Crystal; Space group; System; Functional; E_form [eV per atom]; experiment
VCrAl; P-3m1, trigonal; -; r²SCAN; -0.20; -
TiFe3Co4; P4/mmm; -; r²SCAN; -0.25; -
SrCuAsF7; P2_1/c, monoclinic; -; r²SCAN; -2.70; -
GaSiBO5; Pnma, orthorhombic; -; r²SCAN; -2.51; -
TlVO3; Pm-3m; -; r²SCAN; -1.80; -
NaZnAl2N3; P6_3/mmc, hexagonal; -; r²SCAN; -0.74; -
SnSi6; C2/m, monoclinic; -; r²SCAN; 0.05; -
InVO3; P2/c; -; r²SCAN+U; -2.18; -
hcp Au; P63/mmc; no spin; r²SCAN+rVV10; 0.00; -
SrScSiBO6; P21/c; -; r²SCAN; -3.22; -
magnesium difluoride; P-6m2, hexagonal; -; r²SCAN; -3.61; MgF2 (P42/mnm): formation enthalpy -1124 kJ/mol (quoted CODATA key value)
BaPdAl2O5; I2_12_12_1, orthorhombic; -; r²SCAN; -2.57; -
SrTiNb2N5; C2/m, monoclinic; -; r²SCAN; -1.37; -
AgAl2O4; Pnnm, orthorhombic; -; r²SCAN; -2.23; -
Sc2WN4; P-6m2, hexagonal; -; r²SCAN; -1.09; -
Zn3InAlN4; I-4m2, tetragonal; -; r²SCAN; -0.22; -